Calculated properties

Nb3Au2 (I4/mmm, No. 139), uniaxially strained by -1.5% along [100] by OFR2 → density of states within about 0.2 eV of the Fermi level 0.679 states/eV per atom, energy relative to the unstrained cell 1.877 meV/atom, uniaxial stress, positive in tension -2.025 GPa
BaMgCu2 (R3m) by r²SCAN → density of states within about 0.2 eV of the Fermi level 0.535 states/eV per atom, mean Fermi velocity 4.898 10⁵ m/s, Drude plasma energy (mean over directions) 4.358 eV, Drude plasma energy (in the basal plane) 4.912 eV, Drude plasma energy (along c) 2.953 eV, resistivity times mean free path, ρλ (mean over directions) 16.53 10⁻¹⁶ Ω m²
AlB2 (aluminum diboride) (P6/mmm, No. 191), uniaxially strained by +1.2% along [11-20] by SG4 → density of states within about 0.2 eV of the Fermi level 0.123 states/eV per atom, energy relative to the unstrained cell 2.081 meV/atom, uniaxial stress, positive in tension 6.634 GPa
MgMnNi4Au2N2 (I4/mmm, No. 139), (100) plane strained biaxially by -3%, remaining dimensions unchanged by vdW-DF-cx (remark: not the ground state) → density of states within about 0.2 eV of the Fermi level 0.512 states/eV per atom, spin polarisation near the Fermi level -5.70 %, largest spin moment on one atom 2.978 μB
ZrAu (P4/nmm, No. 129) by WC → density of states within about 0.2 eV of the Fermi level 0.552 states/eV per atom, mean Fermi velocity 4.907 10⁵ m/s
VPd2 (Cmcm), on the lattice of VCu2 by v2-sregTM → density of states within about 0.2 eV of the Fermi level 0.879 states/eV per atom
Y4AgZn (P4/mmm, No. 123) by HSE06 → density of states within about 0.2 eV of the Fermi level 0.705 states/eV per atom
Ag3PSe4 (P-43m, No. 215) by LDA → density of states within about 0.2 eV of the Fermi level 0.222 states/eV per atom
Cu2Sb-type manganese aluminum germanide, [001] axis strained by +2%, remaining dimensions unchanged by r2SCAN-L → density of states within about 0.2 eV of the Fermi level 0.340 states/eV per atom, spin polarisation near the Fermi level 32.54 %, largest spin moment on one atom 2.331 μB [lab value: unstrained MnAlGe (P4/nmm): ordered moment = 1.4 μB (powder, for Mn, neutron diffraction)]
Mo8CrW (P-1, No. 2) by r²SCAN → density of states within about 0.2 eV of the Fermi level 0.601 states/eV per atom
Zn2Si (Fm-3m, No. 225) by vdW-DF3-opt1 → density of states within about 0.2 eV of the Fermi level 0.226 states/eV per atom, mean Fermi velocity 10.34 10⁵ m/s, shear modulus (Hill average) 21.57 GPa, Young's modulus (Hill average) 59.39 GPa, elastic constant C11 100.4 GPa, elastic constant C12 70.17 GPa
Au3Ga2B (Pmm2, No. 25), cell parameters taken from Ir3Ga2B by HSE06 → density of states within about 0.2 eV of the Fermi level 0.187 states/eV per atom
Mo4GeSn3 (P-43m, No. 215) by PBEsol → density of states within about 0.2 eV of the Fermi level 1.076 states/eV per atom, spin polarisation near the Fermi level 45.22 %, largest spin moment on one atom 1.557 μB
YPd2AgGa2 (P-3m1, No. 164) by r²SCAN → density of states within about 0.2 eV of the Fermi level 0.410 states/eV per atom, Drude plasma energy (mean over directions) 6.089 eV, Drude plasma energy (in the basal plane) 6.431 eV, Drude plasma energy (along c) 5.338 eV, resistivity times mean free path, ρλ (mean over directions) 10.77 10⁻¹⁶ Ω m², resistivity times mean free path, ρλ (in the basal plane) 9.777 10⁻¹⁶ Ω m²
ZrWS3Te (P3m1, No. 156) by optB88-vdW → density of states within about 0.2 eV of the Fermi level 0.493 states/eV per atom, shear modulus (Hill average) 19.71 GPa, Young's modulus (Hill average) 50.71 GPa, elastic constant C11 105.9 GPa, elastic constant C12 32.33 GPa, elastic constant C13 15.89 GPa
LaAuGa6 (P4/mmm, No. 123), -2% (100) biaxial strain by r2SCAN-L → density of states within about 0.2 eV of the Fermi level 0.260 states/eV per atom, mean in-plane stress, positive in tension -3.009 GPa
BaMnSb (P4/nmm, No. 129) by HSE06 (remark: not the ground state) → density of states within about 0.2 eV of the Fermi level 0.406 states/eV per atom, spin polarisation near the Fermi level -87.38 %, shear modulus (Hill average) 19.27 GPa, Young's modulus (Hill average) 49.04 GPa, elastic constant C11 78.43 GPa, elastic constant C12 13.11 GPa
TiAlSe (P4/nmm, No. 129), cell parameters taken from ZrAlSe by r²SCAN → density of states within about 0.2 eV of the Fermi level 0.672 states/eV per atom
Ca3MgCu2 (P4/mmm, No. 123) by LDA → density of states within about 0.2 eV of the Fermi level 0.811 states/eV per atom
LaPtAsO (P4/nmm, No. 129) by mBEEF → density of states within about 0.2 eV of the Fermi level 0.338 states/eV per atom
SrZnInAl2 (Imm2, No. 44) by optB86b-vdW → density of states within about 0.2 eV of the Fermi level 0.245 states/eV per atom
cubic titanium trialuminide by PBEsol → density of states within about 0.2 eV of the Fermi level 0.592 states/eV per atom, mean Fermi velocity 5.206 10⁵ m/s
CaY3Pt4Zn2 (C2, No. 5) by HSE06 → density of states within about 0.2 eV of the Fermi level 0.434 states/eV per atom
Tl3H2F (I4/mmm, No. 139), cell parameters taken from K3H2F by rVV10 → density of states within about 0.2 eV of the Fermi level 0.115 states/eV per atom